With TM, we obtain for zinc telluride (ZnTe) (P63/mmc) a volume of 22.8 Å³/atom. As measured, ZnTe (F-43m) has a volume of 28.22 Å³/atom (diffraction).
Calculations on LiCuSi4P6 (Cm) with PET-MAD-S 1.6 (machine-learned potential) yield a volume of 18.3 Å³/atom.